Compound	Symmetry	System	Functional	Result	experiment
CuLuSSe	P21/m, #11	treated as non-magnetic	r²SCAN+D4	formation energy from the elements -1.45 eV atom⁻¹	-
Br3RbSn	Pnma, #62	-	r²SCAN+rVV10	hole effective mass in the heaviest direction 0.21 m0; separation ΔE between the top valence band and the next lower band at the hole band edge 0.98 eV; minimum energy separation to the next conduction band for states near the CBM 0.13 eV; minimum VB1–VB2 splitting over states near the VBM 0.86 eV; magnitude of the exchange splitting of the conduction band edge 0.00 eV; absolute VBM offset between spin channels 0.00 eV	-
AgCO2	C2/m, #12	-	r²SCAN, of the electrons alone	optical birefringence 0.266; refr. index 2.039	-
Li7NBr4	Immm	-	r²SCAN+rVV10	formation energy from the elements -1.30 eV atom⁻¹	-
MoO6TeZn	P21212, #18	-	HSE06	calculated direct band gap 4.34 eV	-
GaH6KSr	F-43m, #216	-	r²SCAN+rVV10	ρ 3.10 g cm⁻³; atomization energy per atom 2.52 eV atom⁻¹	-
NiTe2	Pa-3, #205	-	r2SCAN	net magnetic moment μ 0.00 μB/atom	-
Mg6Hg5	Ibam	-	r²SCAN, for the best-conducting or the mean polarisation	lowest plasmon energy for the electric field along the most conductive direction or averaged over directions 9.69 eV	-
Au3P2Tl3	R-3m, #166	-	r²SCAN+rVV10	formation energy from the elements -0.02 eV atom⁻¹	-
AlIrO4	Cmmm, #65	-	r2SCAN	mean atomic volume 9.8 Å³/atom	-
ullmannite-type NiSbSe	-	-	r2SCAN	ρ 7.59 g cm⁻³; decomposition energy (negative if stable) -15 meV/atom; atomization energy per atom 3.55 eV atom⁻¹; total density of states (TDOS) at EF 0.46 per eV per atom	-
Cl7Lu3S	P3m1, #156	-	HSE06+D3	formation energy from the elements -2.45 eV atom⁻¹	-
Ga3PtSc2	P3m1, #156	-	r2SCAN	net magnetic moment μ 0.00 μB/atom	-
AsBr2Ga3Te2	P3m1, #156	-	r²SCAN+rVV10	net magnetic moment μ 0.00 μB/atom	-
C4CdMgN4S4	Pc, #7	-	r2SCAN	calculated E_gap 4.26 eV	-
LiNbO6W	R3, #146	-	r2SCAN	mean atomic volume 11.7 Å³/atom	LiNbO6W (P-421m): volume 11.29 Å³/atom (diffraction)
Mn3CuAu	P4/nmm	-	r2SCAN	calculated E_gap 0.00 eV	-
FeTi	Pm-3m, #221	-	r²SCAN, from the optical spectrum	Drude plasma frequency 3.72 eV	-
Bi2Cl4HgSe2	P21/c, #14	-	r2SCAN	net magnetic moment μ 0.00 μB/atom	-
orthorhombic S2Si	-	-	r²SCAN+rVV10	ρ 2.10 g cm⁻³; decomposition energy (negative if stable) 7 meV/atom; atomization energy per atom 4.40 eV atom⁻¹	density 2 g/cm³, cohesive energy 4.21 eV per atom (heats of formation)
Sn2(BF4)Cl3	P31m	-	rev-vdW-DF2	net magnetic moment μ 0.00 μB/atom	-
HSeY	P-6m2, #187	-	r²SCAN+D4	mean atomic volume 16.5 Å³/atom	-
Sr2Sb2O2Se3	C2/m	-	an independent-particle absorption spectrum (r²SCAN+rVV10, shifted to HSE06's gap)	Δn(589 nm) 3.225; refractive index n (λ = 589 nm) 4.55; calculated optical absorption edge minus bandgap 0.14 eV	-
P4Zn	P21/c, #14	-	r²SCAN+rVV10	net magnetic moment μ 0.00 μB/atom	-